Simulation summary

Within r²SCAN, the point defect $\mathrm{Br_{S}}$ (site 1 of 3) in copper zinc silicon sulfide (Pmn2$_{1}$, no. 31) (1/16 substitution) is found to have a computed widest band gap in the vicinity of the Fermi level of 0.783 eV and a computed ε(lowest unoccupied) − ε(highest occupied) of 0.783 eV. Experimentally, undoped Cu2ZnSiS4 (orthorhombic, wurtzite-derived, Pmn21) has a band gap of 2.94 eV. Within SCAN, scheelite-type RbO$_{4}$I is found to have a computed lowest direct bandgap of 3.288 eV. Within MS-PBEl, CaPbCu$_{2}$As$_{2}$F$_{2}$ (Imma, no. 74) (remark: doubtful: it includes the strain energy of another functional's geometry) is found to have an E$_{f}$ of -1.23 eV atom⁻¹. Within HSE06, the point defect $\mathrm{As_{S}}$ (next to 1 Re and 2 W) in a sheet of TaWReS$_{6}$ (1/30 substitution) is found to have a substitution energy E$_{sub}$ of 2.07 eV. Within LDA, CsRb$_{3}$Pd$_{2}$H$_{4}$ (Amm2, no. 38) is found to have a mean atomic volume of 21.9 A^3/atom. The point defect $\mathrm{Li_{Cu}}$ in Ti$_{5}$Cu (Cmmm, no. 65) (1/6 substitution) was studied in r2SCAN+rVV10, where its substitution energy E$_{sub}$ equals 1.32 eV. Within PET-OMAD-S (machine-learned potential), Hf$_{4}$ZrTiS$_{2}$Se$_{10}$ (P1, no. 1) (remark: doubtful: it includes the strain energy of another functional's geometry) is found to have an enthalpy of mixing ΔH$_{mix}$ from the Cm end members Hf$_{2}$TiSSe$_{5}$ and Hf$_{2}$ZrSSe$_{5}$ of 1.906 meV atom⁻¹. The point defect $\mathrm{Va_{Cr}}^{×}$ in Ta$_{2}$CrRu (Fm$\bar{3}$m, no. 225) (32-site supercell, all Δμ = 0 relative to the elemental phases) was studied in MS-PBEl (remark: doubtful: it includes the strain energy of another functional's geometry), where its energy of formation equals 1.91 eV. RuAgO$_{4}$ (P$\bar{1}$, no. 2) was studied in r²SCAN, where its N(E) within ~0.4 eV of E$_{F}$ equals 0.440 states/eV per atom. the TiVC$_{2}$ (11$\bar{2}$0) surface (P6$_{3}$/mmc, no. 194) (film thickness 6.0 Å) was studied in PBEsol, where its N(E) within ~0.2 eV of E$_{F}$ equals 0.679 states/eV per atom. zinc-blende ZnS (F-43m) was studied in optB88-vdW, where its mean atomic volume equals 20.2 A^3/atom. In the lab, ZnS (F-43m) shows a volume of 19.78 Å³/atom (diffraction). Within LDA, the dizirconium carbide (11$\bar{2}$0) surface (R$\bar{3}$m, no. 166) (film thickness 5.0 Å) (remark: doubtful: it includes the strain energy of another functional's geometry) is found to have a surface energy of 2.67 J m⁻².